When ZrNb3C4 [R-3m, no. 166] (compare: mixture) is calculated with RPBE, the volume in RPBE is 11.83 Å³ per atom and the formation energy in RPBE is -0.592 eV per atom.
When Mn2VGa [P4/mmm, no. 123] is calculated with DFT (r2SCAN), the calculated band gap is 0.00 eV.
When magnesium acetylide [P4_2/mnm, no. 136] is calculated with DFT (r2SCAN), the shear modulus is 29 GPa and the Young's modulus is 78 GPa.
We ran DFT (r2SCAN) on Ag3AsSe3 [R3c] and found that its mass that the first step takes up as O2 is 3.8 %.
We ran DFT (r2SCAN) on the (130) surface of CaRh5P3 [Cmcm] and found that its work function is 4.39 eV.
We ran DFT (r2SCAN) on Mn4Fe2Ga3 (110) [I4/mmm, no. 139] and found that its work function is 4.61 eV.
When orthorhombic calcium hafnate is calculated with DFT (r2SCAN), the shear modulus is 101 GPa and the Young's modulus is 253 GPa.
When SrCd(CO3)2 [R-3, no. 148] is calculated with the RPA on formation and cohesion (on r2SCAN's orbitals), the cohesive energy by the RPA is 5.10 eV per atom and the formation energy by the RPA is -1.949 eV per atom.
We ran DFT (r2SCAN) on Sc6Ni2Si [Immm] and found that its mass that the first step takes up as H2 is 0.16 %.
When Ca8Bi4H2O [I4/mmm, no. 139] is calculated with r2SCAN+rVV10, the net magnetic moment is 0.00 μB/atom.
When Ta2Co [I4/mcm, no. 140] is calculated with DFT (r2SCAN), the net magnetic moment is 0.00 μB/atom.
We ran PBEsol+DMFT at 600 K with a fixed double counting, paramagnetic on Co2Si3 [Pcca] and found that its paramagnet's gap by DMFT is 0.0 eV, its mass enhancement by DMFT is 1.22, its electronic heat capacity coefficient γ by DMFT, per formula unit is 6.9 mJ/(mol K²), its instantaneous local moment by DMFT is 1.325 μB and its lasting local moment by DMFT is 0.10 μB.
We ran DFT (r2SCAN) on Ti10OsSb5 [I422, no. 97] and found that its bulk modulus is 131 GPa.
We ran r2SCAN+rVV10 on Co3PdTe8 [C2/m, no. 12] and found that its net magnetic moment is 0.00 μB/atom.
We ran hybrid DFT (HSE06) on 4H-barium manganite [P6_3/mmc, no. 194] and found that its formation energy is -2.28 eV/atom.
We ran DFT (r2SCAN) on Ta5GeB2 (001) [I4/mcm, no. 140] and found that its work function is 4.57 eV.
When ilmenite-type manganese metagermanate is calculated with hybrid DFT (HSE06), the calculated band gap is 3.63 eV.
We ran DFT (r2SCAN) on Cs2MoCl6 [I4/mmm] and found that its volume is 31.1 Å³/atom. In the lab, Cs2MoCl6 (Fm-3m) shows a volume of 29.58 Å³/atom (293 K, diffraction).
We ran hybrid DFT (HSE06) on BaCaMgP2 [P3m1] and found that its calculated least direct gap is 2.31 eV and its calculated band gap with spin-orbit coupling is 2.09 eV.
We ran r2SCAN+U on sodium iron trifluoride [Cmcm, no. 63] and found that its largest atomic moment is 3.47 μB, its magnetisation is 0.00 T and its lead of parallel spins over the best other order is -9 meV per magnetic atom. When NaFeF3 (Pnma) is measured, the ordered moment is 4.246 μB (for Fe, 2 K, neutron powder diffraction).
We ran PBEsol+DMFT at 600 K on Ba3Mn2RuO9 [R3m, no. 160] and found that its magnetic ions' share of the states at the poorer edge of the gap by DMFT, taken as 0 if there is no gap or a wide band sets it is 60 %.
We ran DFT (r2SCAN) on TiFeSb [F-43m, no. 216] and found that its net magnetic moment is 0.33 μB/atom.
When ThRhAl [P-62m, no. 189] is calculated with DFT (r2SCAN), the net magnetic moment is 0.00 μB/atom.
We ran r2SCAN+rVV10 on the (210) surface of half-Heusler YNiBi [F-43m] (no spin) and found that its surface energy is 1.49 J/m2.